formula & symmetry & case & functional & remark & result & measured \\
\hline
Y4MnN5 & Cmcm & - & r²SCAN & - & ΔE$_{f}$ -1.50 eV per atom & - \\
Mg$_{3}$ScAlN$_{4}$ & C2/c & - & r²SCAN & - & ΔE$_{f}$ -1.34 eV per atom & - \\
VCrCo$_{2}$Si$_{2}$ & P$\bar{6}$2m & (10$\bar{1}$1) slab & r²SCAN & - & surface energy σ 2.38 J m⁻² & - \\
Ca3O2 & P4/nmm & - & r²SCAN & the magnetic order is undecided & maximum atomic magnetic moment μ$_{max}$ 0.05 μ_B; μ_0M_s 0.01 T; abs(P(E$_{F}$)) 8 % & - \\
rock-salt MgSe & Fm-3m & - & HSE & - & theoretical E$_{gap}$ 2.65 eV & MgSe (zinc blende, F-43m): band gap = 4.05 eV (300 K) \\
Tl$_{2}$MoSe$_{4}$ & C2 & - & r2SCAN+rVV10 & - & ΔE$_{f}$ -0.49 eV per atom & - \\
TaMoMn$_{2}$ & Fm$\bar{3}$m & - & r²SCAN & - & bulk modulus 267 GPa & - \\
Si$_{3}$PH$_{6}$ & I2$_{1}$3 & - & r²SCAN & - & magnetic moment per atom 0.00 μB/atom & - \\
Ge$_{5}$Si$_{3}$O$_{16}$ & Cmmm & - & HSEsol & - & ΔE$_{f}$ -2.21 eV per atom & - \\
FeSiP & P4/nmm & - & r²SCAN & - & elastic shear modulus 76 GPa; Young's modulus E 196 GPa & - \\
Zn$_{3}$Al$_{2}$SiO$_{8}$ & C2/m & - & r²SCAN & - & bulk modulus 201 GPa & - \\
beryllium aluminum oxide & Fd$\bar{3}$m & - & r²SCAN & - & atomic volume 8.1 Å3/atom & BeAl2O4 (Pnma): volume = 8.14 Å³/atom (diffraction) \\
SrGaO & P2$_{1}$/m & - & r²SCAN & - & calculated density 5.44 g cm⁻³; cohesive energy 4.39 eV per atom; N(E$_{F}$) 0.15 per eV per atom & - \\
Ba$_{2}$Fe$_{3}$O$_{6}$(O$_{2}$) & I222 & - & HSE & - & theoretical E$_{gap}$ 2.54 eV & - \\
Zr$_{2}$Te$_{3}$F$_{2}$ & P$\bar{1}$ & - & r2SCAN+rVV10 & - & ΔE$_{f}$ -2.11 eV per atom & - \\
InGaS & Cmcm & - & r2SCAN+rVV10 & - & ΔE$_{f}$ -0.36 eV per atom & - \\